{"formula": "Sn3Sb", "sg": "Pm", "case": "same cell size and shape as Bi3Sb", "xc": "PBEsol", "mean distance to the closest neighbouring atom [Å]": 3.062, "average distance from the Sn site to its 6 nearest neighbors [Å]": 3.229}
{"formula": "CuScGaO4", "sg": "R3m", "xc": "SevenNet-l3i5 (machine-learned potential)", "remark": "without LO-TO splitting", "highest optical phonon frequency at Γ [cm-1]": 620}
{"formula": "Li2TaNbO6", "sg": "R-3", "xc": "SevenNet-l3i5 (machine-learned potential)", "elastic modulus C44 [GPa]": 95.81, "ν (Hill average)": 0.244, "longitudinal sound speed in the polycrystalline material [km s⁻¹]": 6.593, "transverse wave speed c_T in a polycrystalline solid [km s⁻¹]": 3.838, "Debye temperature from elastic constants [K]": 569.4}
{"formula": "B2 RuAl", "sg": "Pm-3m", "xc": "MS2", "density of electronic states g(E) within roughly 0.2 eV on either side of the Fermi level [states/eV per atom]": 0.800, "⟨v_F⟩ [10⁵ m/s]": 5.522}
{"formula": "WSSe", "sg": "P2/m", "case": "on the lattice of CrSSe", "expt.": "WSSe (P3m1): optical gap = 1.84 eV (film, 1 layer, photoluminescence band centre)", "xc": "TPSS", "calculated VBM–CBM gap [eV]": 0.00}
{"formula": "Ni4GeSi3", "sg": "Pm", "case": "-0.8% biaxial strain in the (001) plane", "xc": "GFN1-xTB (tight binding)", "remark": "doubtful: it relaxed to a cell whose proportions differ from the given one's by over 8%", "strain energy per atom [meV atom⁻¹]": 0.873, "average of the two in-plane principal stresses (tension taken as positive) [GPa]": -1.107}
{"formula": "ScGaAl2N4", "sg": "Cm", "xc": "PBE", "remark": "without LO-TO splitting", "highest optical phonon frequency at Γ [cm-1]": 695}
{"formula": "WMoS4", "sg": "P-6m2", "case": "+1.5% biaxial strain in the (0001) plane", "expt.": "unstrained Mo0.5W0.5S2 (alloy, P63/mmc): smallest direct gap = 1.86 eV (300 K, A exciton transition energy, exciton binding not added)", "xc": "GFN1-xTB (tight binding)", "remark": "doubtful: it relaxed to a cell whose proportions differ from the given one's by over 8%", "calculated lowest direct bandgap [eV]": 0.961}
{"formula": "GaInAsBi", "sg": "R3m", "xc": "PBE", "volumetric mass density [g/cm3]": 6.177, "mean distance to the closest neighbouring atom [Å]": 2.617, "lattice parameter a [Å]": 4.467, "unit-cell parameter c [Å]": 21.86, "average distance from the Bi site to its 4 nearest neighbors [Å]": 2.808}
{"formula": "Si4C3Ge", "sg": "P-43m", "xc": "PBE", "lattice parameter a [Å]": 4.698, "volumetric mass density [g/cm3]": 3.538, "mean distance to the closest neighbouring atom [Å]": 2.010}
{"formula": "K2MgH4", "sg": "I4/mmm", "case": "+3.6% biaxial strain parallel to (001), zero out-of-plane strain", "xc": "PBE0@PBE", "calculated lowest direct bandgap [eV]": 5.607}
{"formula": "cubic perovskite CsHgCl3", "expt.": "volume = 32.20 Å³/atom (diffraction)", "xc": "PBE+D3", "volume per atom [Å³/atom]": 30.9}
{"formula": "nickel (Ni)", "sg": "Fm-3m", "expt.": "C12 = 147.3 GPa (fcc), C44 = 122 GPa (fcc, single crystal), ordered moment = 0.6 μB (fcc, for Ni, 0 K, neutron diffraction), Poisson's ratio = 0.3 (annealed), longitudinal speed of sound = 5.6 km/s (isotropic), transverse speed of sound = 2.96 km/s (from measured elastic properties)", "xc": "r2SCAN", "elastic modulus C12 [GPa]": 171.8, "elastic modulus C44 [GPa]": 147.6, "max. atomic spin moment m_s [Bohr magnetons]": 0.821, "ν (Hill average)": 0.286, "longitudinal sound speed in the polycrystalline material [km s⁻¹]": 6.263, "transverse wave speed c_T in a polycrystalline solid [km s⁻¹]": 3.430}
{"formula": "tetragonal bismuth oxide bromide", "case": "uniaxially strained by +1.5% along [100]", "xc": "r2SCAN+D3(BJ)", "remark": "doubtful", "hole effective mass (harmonic mean over directions) [m₀]": 1.067}
{"formula": "In2SeS", "sg": "P-6m2", "xc": "PBE+D3(BJ)", "enthalpy of formation [eV/atom]": -0.53}
{"formula": "TiFeO3", "sg": "Cmcm", "xc": "PBE", "magnetization M [μB per atom]": 0.80}